formula & symmetry & case & method & result & experiment \\
\hline
spinel MgRh$_2$O$_4$ & - & (111)-plane biaxial strain: -1% & PBEsol & length of lattice vector a 8.499 angstrom; mass per unit volume 6.367 g/cm^3; average nearest-neighbour interatomic distance 2.008 angstrom; minimum distance from Mg to its nearest neighbors 1.993 angstrom; longest Mg bond length in the first coordination shell 2.006 angstrom; strain component in the direction normal to (111) 1.103 % & unstrained MgRh2O4 (spinel, Fd-3m): a = 8.51 Å \\
Hg$_2$SO$_4$ & P2/c, #13 & - & r2SCAN+D3(BJ) & length of lattice vector a 6.336 angstrom; cell parameter along the b axis 4.390 angstrom; c 8.366 angstrom; mass per unit volume 7.103 g/cm^3; average nearest-neighbour interatomic distance 1.688 angstrom; β (conventional cell) 92.41 ° & a = 6.28, b = 4.427, c = 8.367 Å (X-ray diffraction, on the paper's own axes) \\